trigonal RbGeSbBr6 [P312, #149], (11-20) surface, thickness t = 3.6 Å
functional: sX-LDA
calculated smallest direct gap: 2.688 eV

MgSn4Te5 [R-3m], (11-20) surface, 8.8 Å film
functional: HSE03
calculated smallest direct gap: 1.361 eV

monoclinic Lu2Si2O7 [P21/c, #14]
functional: HISS
calculated smallest direct gap: 7.615 eV
measured: Lu2Si2O7 (C2/m): optical gap 7.15 eV (10 K, exciton peak in synchrotron VUV luminescence excitation)

orthorhombic K2CuNbSe4 [Fddd, #70], (100) surface, thickness t = 5.7 Å
functional: DFT-PBEsol
calculated smallest direct gap: 0.253 eV